Simulation summary

Task: estimate the PET-OMAD-S (machine-learned potential) result for Ta4W5 (P-3m1).
Answer: elastic constant C44 77.80 GPa, Poisson's ratio (Hill average) 0.354, longitudinal speed of sound in a polycrystal 4.298 km/s, transverse speed of sound in a polycrystal 2.045 km/s and elastic Debye temperature 269.2 K

Q: What does MEAM (force field) give for rhombohedral Co3 Fe4 (R3̄m)?
A: The elastic constant C44 is 69.84 GPa, the Poisson's ratio (Hill average) is 0.326, the longitudinal speed of sound in a polycrystal is 6.220 km/s, the transverse speed of sound in a polycrystal is 3.160 km/s and the elastic Debye temperature is 465.4 K.

Q: What does r²SCAN give for cubic Cu4 O8 Pd1 (F4̄3m)?
A: The elastic constant C44 is 43.98 GPa, the highest zone-centre vibration of the computed cell is 622.0 cm⁻¹, the largest spin moment on one atom is 1.315 μB, the energy of mixing from Cu5O8 and Pd5O8 in the F-43m structure is 68.84 meV/atom, the Poisson's ratio (Hill average) is 0.386 and the longitudinal speed of sound in a polycrystal is 5.510 km/s.

Task: estimate the PET-OMat-S (machine-learned potential) result for tetragonal Cr1 V3 (P4/mmm).
Answer: elastic constant C44 3.66 GPa and Poisson's ratio (Hill average) 0.453

Q: What does MACE-MPA-0 (machine-learned potential) give for tetragonal Al1 Cr2 Mn3 (P4/mmm)?
A: The elastic constant C44 is 119.8 GPa, the Poisson's ratio (Hill average) is 0.209, the longitudinal speed of sound in a polycrystal is 6.503 km/s, the transverse speed of sound in a polycrystal is 3.945 km/s and the elastic Debye temperature is 570.7 K.

Task: estimate the MACE-MPA-0 (machine-learned potential) result for tetragonal Nb1 Ru5 Ti4 (P4/mmm).
Answer: elastic constant C44 66.94 GPa, Poisson's ratio (Hill average) 0.341, longitudinal speed of sound in a polycrystal 6.081 km/s, transverse speed of sound in a polycrystal 2.986 km/s and elastic Debye temperature 406.1 K

Q: What does HSE give for trigonal Ba1 Ni1 O2 (P3₁21)?
A: The elastic constant C44 is 41.72 GPa, the largest spin moment on one atom is 1.660 μB, the Poisson's ratio (Hill average) is 0.330, the longitudinal speed of sound in a polycrystal is 4.917 km/s, the transverse speed of sound in a polycrystal is 2.477 km/s and the elastic Debye temperature is 324.3 K.

Task: estimate the SevenNet-0 (machine-learned potential) result for trigonal C1 Hf2 N4 (P3̄m1).
Answer: elastic constant C44 12.67 GPa, Poisson's ratio (Hill average) 0.406, longitudinal speed of sound in a polycrystal 4.968 km/s, transverse speed of sound in a polycrystal 1.974 km/s and elastic Debye temperature 288.7 K

Task: estimate the GGA-PBEsol result for stannite Cu₂HgGeTe₄ (I4̄2m).
Answer: elastic constant C44 29.59 GPa, Poisson's ratio (Hill average) 0.326, longitudinal speed of sound in a polycrystal 3.488 km/s, transverse speed of sound in a polycrystal 1.771 km/s and elastic Debye temperature 194.7 K

Task: estimate the MACE-MPA-0 (machine-learned potential) result for rhombohedral Be1 Hg1 S2 (R3m).
Answer: elastic constant C44 23.44 GPa, Poisson's ratio (Hill average) 0.326, longitudinal speed of sound in a polycrystal 4.091 km/s, transverse speed of sound in a polycrystal 2.079 km/s and elastic Debye temperature 254.7 K

Q: What does PET-OMat-S (machine-learned potential) give for tetragonal Mg1 Ni1 Y2 (P4/mmm)?
A: The elastic constant C44 is 34.96 GPa and the Poisson's ratio (Hill average) is 0.287.

Task: estimate the GGA-PBEsol result for chalcopyrite CdGeAs2 (I-42d).
Answer: elastic constant C44 38.50 GPa, Poisson's ratio (Hill average) 0.297, longitudinal speed of sound in a polycrystal 4.251 km/s, transverse speed of sound in a polycrystal 2.283 km/s and elastic Debye temperature 259.6 K
When it is measured, the C44 is 43.2 GPa (single crystal), the Poisson's ratio is 0.315, the longitudinal speed of sound is 3.78 km/s and the Debye temperature is 240.9 K (chalcopyrite, calorimetric, extrapolated to 0 K).

Q: What does GGA-PBEsol give for TiNbMnRu (F-43m)?
A: The elastic constant C44 is 77.77 GPa, the Poisson's ratio (Hill average) is 0.310, the longitudinal speed of sound in a polycrystal is 6.518 km/s, the transverse speed of sound in a polycrystal is 3.418 km/s and the elastic Debye temperature is 471.2 K.

Task: estimate the PET-MAD-S 1.6 (machine-learned potential) result for hexagonal ordered Ta₀.₆Nb₀.₄N (P6̄m2).
Answer: elastic constant C44 208.8 GPa and Poisson's ratio (Hill average) 0.186

Q: What does MACE-MPA-0 (machine-learned potential) give for trigonal Al3 Co1 Rh1 Ru1 (P3m1)?
A: The elastic constant C44 is 109.3 GPa, the Poisson's ratio (Hill average) is 0.253, the longitudinal speed of sound in a polycrystal is 6.946 km/s, the transverse speed of sound in a polycrystal is 3.995 km/s and the elastic Debye temperature is 562.1 K.

Q: What does SevenNet-l3i5 (machine-learned potential) give for hexagonal Cu1 Ni2 Ru1 (P6̄m2)?
A: The elastic constant C44 is 45.09 GPa, the Poisson's ratio (Hill average) is 0.377, the longitudinal speed of sound in a polycrystal is 5.618 km/s, the transverse speed of sound in a polycrystal is 2.501 km/s and the elastic Debye temperature is 367.2 K.